Simulation summary

TaW₄CN₄ [P6̄m2, no. 187], under biaxial strain of +1% in the (0001) plane by DFT (PBE) => E(ε) − E(0) 4.379 meV/atom, average in-plane normal stress (+ tensile, − compressive) 6.604 GPa
C15 ZrZn₂, under 5 GPa pressure by DFT (PBEsol) => cell volume per atom 15.5 Å³/atom; vs measured: ZrZn2 (Fd-3m) at ambient pressure: volume 16.86 Å³/atom (diffraction)
Tl₃Br₂I [P6̄m2, no. 187] by DFT (PBEsol) => ΔE_f -0.82 eV atom⁻¹
La3YC [Pm-3m] by DFT (PBEsol) (remark: without LO-TO splitting) => maximum zone-center phonon frequency (no LO-TO splitting) 139 cm-1
Ba₂BiTaO₆ [I4/m, no. 87] by DFT-LDA => ρ 8.371 g/cm³, average nearest-neighbour interatomic distance 2.156 Å, lattice constant a 5.928 Å, lattice constant c 8.585 Å
HfZr₂VS₈ [P3m1, no. 156] by rev-vdW-DF2 => cell volume per atom 21.0 Å³/atom
InScGaAlO₆ [R3, no. 146], -0.75% strain applied along the [0001] axis by MACE-MPA-0 (machine-learned potential) => cell volume per atom 10.8 Å³/atom
ScAg₄ [I4/m, no. 87] by PET-MAD-S 1.6 (machine-learned potential) => ΔE_f -0.19 eV atom⁻¹
MnFeCo₂Pt₂Ni₂ [P4/mmm, no. 123] by DFT (PBE) => theoretical bandgap energy 0.00 eV
AgPd2FeO4 [C2/m] by DFT (PBEsol) => DOS near E_F (about ±0.2 eV) 0.647 states/eV per atom, DOS spin polarization near E_F -26.51 %, maximum atom-resolved spin moment 1.704 μ_B
SnO₂ [P6₂22, no. 180] by MACE-MPA-0+D3(BJ) (machine-learned potential) => ΔE_f -1.44 eV atom⁻¹; vs measured: SnO2 (rutile, P42/mnm): formation enthalpy -138.8 kcal/mol
NaAu2 [Fd-3m] by PET-MAD-S 1.6 (machine-learned potential) => cell volume per atom 20.3 Å³/atom; vs measured: volume 20.16 Å³/atom (diffraction)